Ag2BiSbO4 (space group C2) by MACE-MPA-0+D3(BJ) (machine-learned potential) (remark: doubtful: it relaxed to a cell whose proportions differ from the given one's by over 8%) => lowest zone-center optical phonon frequency (negative if imaginary) 19.60 cm^-1
PdCo2PtGe2 (space group P3m1) by DFT (LDA) => volume 13.1 Å³/atom
Ca7Bi3O2 (space group I4/mmm) by DFT (r2SCAN) => heat of formation -1.73 eV per atom
YScAl4N6 (space group Pm), +2.4% uniaxial strain along [001], other dimensions held by HSEsol => theoretical E_g (direct) 2.421 eV
PbPr2Sc2O7 (space group I4/mmm), at 4 GPa by DFT (PBEsol) => volume 13.4 Å³/atom
Na2NiS2 (space group Ibam) by PET-OMat-S (machine-learned potential) (remark: not the ground state) => heat of formation -0.74 eV per atom
magnesium metagermanate (MgGeO3) (space group R-3), R-3 order with 62% unlike pairs by DFT (PBEsol) => volume 10.0 Å³/atom [observed: MgGeO3 (C2/c): volume 10.88 Å³/atom (293 K, diffraction)]
PdPt2Ni8 (space group C2/m) by SevenNet-0 (machine-learned potential) => bulk elastic modulus 241 GPa
Ba2Fe2OSe2F2 (space group I4/mmm) by DFT (r2SCAN) => magnetic moment 0.89 μB/atom
Mg2MnCl6 (space group C2/m), spins ferromagnetic by r2SCAN+rVV10 => magnetic moment 0.56 μB/atom
AlB3N3P (space group Amm2) by hybrid DFT (HSE06) => theoretical bandgap 0.00 eV
VTaCS2 (space group P3m1) by rVV10 => heat of formation -0.88 eV per atom
C14H10Br2 (space group P21/c), at 1 GPa by HSE06+D3 => d_max from Br to its first coordination shell 1.900 Å, volumetric strain -7.527 %
MgCdZn5O7 (space group R3m), at 7.5 GPa by BLYP => theoretical E_g (direct) 0.706 eV
MgGeS2 (space group P4/mmm) by hybrid DFT (HSE06) => heat of formation -0.82 eV per atom
Cs2Na2Mg4Sb3As (space group I4mm) by DFT (r2SCAN) => m_h* (harmonic average over directions) 0.549 m_e, G_VRH 8.65 GPa, E_Hill 22.44 GPa, C11 44.56 GPa, C12 12.38 GPa